Formula, Symmetry, System, Functional, Remark, Result, measured
O11 Sc2 Si4, P-1, -0.8% uniaxial deformation along [100], r2SCAN+rVV10, -, calculated E_g^dir 4.678 eV, -
Br6 K1 V2, P-31m, opposite spins on successive (11-20) layers, DFT (PBEsol), doubtful: the gap is so narrow that the bands may be crossed or inverted, calculated energy band gap 0.1 eV, -
Ag3P, Pm-3m, -, hybrid DFT (HSE06), -, electron band mass 0.29 mₑ, -
Ba4Hg2AsP3, P1, P1 order with 38% unlike pairs, MACE-MPA-0 (machine-learned potential), -, formation enthalpy -0.8 eV/atom, -
K1 S1 Sc1 Se1, R3m, -, MACE-MPA-0 (machine-learned potential), -, incompressibility 42 GPa, -
F8 Na3 Ta1, C2/c, -, DFT (r2SCAN), -, lattice parameter a 11.47 angstrom; b 5.315 angstrom; lattice constant c 11.06 angstrom; D_calc 4.605 g/cm³; mean nearest-neighbour distance 2.070 angstrom; lattice angle β of the conventional cell 120.7 degrees, "a = 11.52, b = 5.38, c = 11.21 Å (X-ray diffraction, on the paper's own axes)"
As1 B4 Bi1 Sb2, Amm2, -, vdW-DF2, doubtful: the gap is so narrow that the bands may be inverted, direction-averaged hole mass m_h (harmonic mean) 0.163 mₑ, -
Hg1 S7 Zn6, R3m, -, Stillinger-Weber (force field), -, "elastic stiffness constant C44 20.88 GPa; Poisson's ratio (Hill) 0.369; longitudinal wave velocity of the polycrystalline aggregate 4.733 km s⁻¹; speed of sound (shear waves, polycrystal) 2.157 km s⁻¹; Debye temperature (elastic) 264.5 K", -
C16H12N8O2, P-1, -, rVV10, -, direction-averaged hole mass m_h (harmonic mean) 2.682 mₑ, -
Hf1 Pb1 S3, Pnma, -, sX-LDA, -, calculated energy band gap 1.1 eV, -
Ag1 Cu5 Ni2, C2/m, +2% uniaxial deformation along [001], hybrid DFT (HSE06), -, calculated energy band gap 0.0 eV, -
Co1 V1, Pm-3m, +3% uniaxial deformation along [111], PET-OMat-S (machine-learned potential), -, strain energy E_s 7.376 meV per atom; tension-positive uniaxial stress 6.484 GPa, -
Cu2 Hf1 P2, P-3m1, (0001) in-plane biaxial strain of -1%, DFT (r2SCAN), -, electronic density of states near the Fermi level (within about 0.2 eV) 0.113 states/eV per atom; strain energy E_s 2.790 meV per atom; avg. in-plane stress (+ = tension) -2.913 GPa, -
Zr2TiPt4Si4, Immm, +2.4% uniaxial strain along [010], hybrid DFT (HSE06), -, calculated energy band gap 0.0 eV, -
Mo1 Nb1 S4, Pmmn, in the unit cell of MoReS4, DFT-LDA, -, electronic density of states near the Fermi level (within about 0.4 eV) 0.546 states/eV per atom, -
O3 Os1, P6/mmm, -, HISS, -, calculated energy band gap 0.0 eV, -
C12H16CdN2Te8, C2/m, -, rVV10, -, V/N 17 Å3/atom, -
Ba2 Sb2 Sn1, Immm, -, MACE-MPA-0 (machine-learned potential), -, formation enthalpy -0.8 eV/atom, -
K5CuO2Te, P4/mmm, -, DFT (PBEsol), -, D_calc 2.739 g/cm³; mean nearest-neighbour distance 2.482 angstrom; lattice parameter a 5.345 angstrom; lattice constant c 8.886 angstrom; ⟨d⟩ from the K site to its 2 NNs 2.681 angstrom, -
Hf8In, I4/mmm, -, mBEEF, doubtful: it includes the strain energy of another functional's geometry, formation enthalpy -0.1 eV/atom, -
F5 In1 Mg1, Immm, -, DFT (PBEsol), -, median optical transition energy E_med 12.13 eV, -
CaGeO3 wollastonite, P-1, -, DFT (PBEsol), -, V/N 14 Å3/atom, volume = 14.31 Å³/atom (diffraction)
Mg1 Ni7, Fm-3m, (001) in-plane biaxial strain of +0.5%, DFT (PBEsol), -, V/N 11 Å3/atom, -
Fe5 Mn1 Pd2, Pmmm, (001) in-plane biaxial strain of -2%, DFT (r2SCAN), -, lattice parameter a 4.052 angstrom; b 4.106 angstrom; lattice constant c 6.332 angstrom; D_calc 8.623 g/cm³; mean nearest-neighbour distance 2.547 angstrom; shortest Fe–X distance (X in the first shell) 2.513 angstrom, -